Simulation summary

Q: What does optB88-vdW give for tetragonal CuTi4Al5 (space group #123)?
A: The average DOS within approximately ±0.2 eV of the Fermi level is 0.734 states/eV per atom.

Task: estimate the DFT-r2SCAN result for Sc2CoCGe (space group C2/m).
Answer: average DOS within approximately ±0.2 eV of the Fermi level 0.533 states/eV per atom

Task: estimate the DFT-r2SCAN result for cubic HfMnIr2 (space group #225).
Answer: average DOS within approximately ±0.2 eV of the Fermi level 0.235 states/eV per atom, average Fermi velocity 4.513 10⁵ m/s, spin polarization near EF 76.31 %, isotropic shear modulus μ (Hill approximation) 68.76 GPa, aggregate Young's modulus Y (VRH) 186.6 GPa and C11 253.7 GPa

Task: estimate the DFT-PBEsol result for tetragonal Ba2Ag4CuGe3 (space group #115) ((001)-plane biaxial strain: +1.5%, cell clamped out of plane) (remark: doubtful).
Answer: average DOS within approximately ±0.2 eV of the Fermi level 0.419 states/eV per atom

Q: What does DFT (LDA) give for tetragonal V5Ru3 (space group #123) (ε_biax = +1.5% in the (001) plane)?
A: The average DOS within approximately ±0.2 eV of the Fermi level is 1.139 states/eV per atom.

Task: estimate the AM05 result for Fe3Sn (space group P63/mmc) (+0.5% uniaxial strain along [1-100]).
Answer: average DOS within approximately ±0.2 eV of the Fermi level 0.682 states/eV per atom, spin polarization near EF -9.97 % and highest spin moment of any atom 2.217 Bohr magnetons
As measured, unstrained Fe3Sn (D0_19, P63/mmc) has an ordered moment of 2.27 μB (for Fe, 77 K).

Task: estimate the DFT-HSE06 result for rhombohedral GaSb4P2As3 (space group #160).
Answer: average DOS within approximately ±0.2 eV of the Fermi level 0.065 states/eV per atom

Q: What does DFT (LDA) give for Mn3Ni (space group I4/mmm)?
A: The average DOS within approximately ±0.2 eV of the Fermi level is 0.957 states/eV per atom, the spin polarization near EF is 20.93 % and the highest spin moment of any atom is 1.245 Bohr magnetons.

Task: estimate the DFT-r2SCAN result for cubic Zn3CuS4 (space group #215) (remark: doubtful: the average over energy may be far from the value at the Fermi level itself, and can even change the other way).
Answer: average DOS within approximately ±0.2 eV of the Fermi level 0.645 states/eV per atom

Q: What does revTPSS give for KAu2PO4 (space group I-42m)?
A: The average DOS within approximately ±0.2 eV of the Fermi level is 0.098 states/eV per atom.

Task: estimate the TM result for orthorhombic Ta3Co5 (space group #65) (-2.4% strain applied along the [010] axis).
Answer: average DOS within approximately ±0.2 eV of the Fermi level 0.910 states/eV per atom

Task: estimate the r²SCAN+SOC result for tetragonal CuAuSn (space group #139) (ε_biax = +2% in the (001) plane).
Answer: average DOS within approximately ±0.2 eV of the Fermi level 0.302 states/eV per atom and mean in-plane normal stress in the tension-positive convention 1.966 GPa

Task: estimate the TPSS result for trigonal HfV2SiC4 (space group #156) (at 8 GPa).
Answer: average DOS within approximately ±0.2 eV of the Fermi level 0.625 states/eV per atom

Q: What does DFT-PBEsol give for Nb2Co3 (space group I4/mmm) (on the lattice of Nb2Ru3)?
A: The average DOS within approximately ±0.2 eV of the Fermi level is 0.909 states/eV per atom, the spin polarization near EF is 17.79 % and the highest spin moment of any atom is 1.447 Bohr magnetons.

Q: What does DFT-r2SCAN give for hexagonal Ti2RuC (space group #194)?
A: The average DOS within approximately ±0.2 eV of the Fermi level is 0.704 states/eV per atom, the isotropic shear modulus μ (Hill approximation) is 74.38 GPa, the aggregate Young's modulus Y (VRH) is 200.2 GPa, the C11 is 378.8 GPa, the C12 is 129.2 GPa and the C13 is 130.7 GPa.

Q: What does DFT-PBEsol give for Pt?
A: The average DOS within approximately ±0.2 eV of the Fermi level is 1.792 states/eV per atom, the average Fermi velocity is 4.311 10⁵ m/s, the isotropic shear modulus μ (Hill approximation) is 68.08 GPa, the aggregate Young's modulus Y (VRH) is 189.4 GPa, the C11 is 360.8 GPa and the C12 is 255.3 GPa.
In the lab, it shows a shear modulus of 61 GPa (fcc), a Young's modulus of 168 GPa (fcc), a C11 of 358 GPa (extrapolated to 0 K) and a C12 of 251 GPa (fcc).